Calculated properties

- InAl2As3 (space group P1), neutral Al-on-In antisite (site 2 of 2), 24-atom cell: HSE06 calculated widest gap near the Fermi level 1.910 eV, calculated gap between filled and empty levels 1.910 eV
- GeO4Zr (space group I4_1/a, #88): DSH calculated widest gap near the Fermi level 6.998 eV, calculated gap between filled and empty levels 6.998 eV
- CuF6Rh (space group R-3, #148): PBEsol calculated widest gap near the Fermi level 1.383 eV, calculated gap between filled and empty levels 0.028 eV
- PbS2SeSn2 (space group P2_1, #4): LDA calculated widest gap near the Fermi level 0.238 eV, calculated gap between filled and empty levels 0.238 eV
- Ge4NiPt3Ti4 (space group Amm2, #38), neutral V_Ge (next to 1 Ni, 3 Pt and 6 Ti), 24-atom host supercell: DD-r2SCANH calculated widest gap near the Fermi level 0.347 eV, calculated gap between filled and empty levels 0.000 eV
- GeIn6N8Zn (space group Pm, #6), Al_In (site 6 of 6), substitution level 1/12: HSE06 calculated widest gap near the Fermi level 1.056 eV, calculated gap between filled and empty levels 1.056 eV
- CuO4W (space group P2_1/c, #14), Nb_W, substitution level 1/4: HSEsol (remark: not the ground state) calculated widest gap near the Fermi level 0.656 eV, calculated gap between filled and empty levels 0.656 eV, net spin moment of the cell 5 μB, largest spin moment on one atom 1.067 μB [expt.: undoped CuO4W (P-1): band gap = 2.3 eV]
- ordered Ge0.0625Si0.9375 (space group Amm2, #38), neutral Si_i, 32-atom host supercell: PBEsol calculated widest gap near the Fermi level 0.364 eV, calculated gap between filled and empty levels 0.000 eV
- N3PZn2 (space group Cmc2_1, #36): HSE06 calculated widest gap near the Fermi level 4.169 eV, calculated gap between filled and empty levels 4.169 eV [expt.: band gap = 3.8 eV (powder, 295 K, diffuse reflectance)]
- CdF7RbZr (space group Cmcm, #63): DD-RSH-CAM calculated widest gap near the Fermi level 11.66 eV, calculated gap between filled and empty levels 11.66 eV
- AsGa2In2P3 (space group P3m1, #156), neutral As_P (site 4 of 6), 48-atom host supercell: HSE06 calculated widest gap near the Fermi level 0.968 eV, calculated gap between filled and empty levels 0.968 eV
- 3R-MoS2: HSE06+D3(BJ) calculated widest gap near the Fermi level 1.231 eV, calculated gap between filled and empty levels 1.231 eV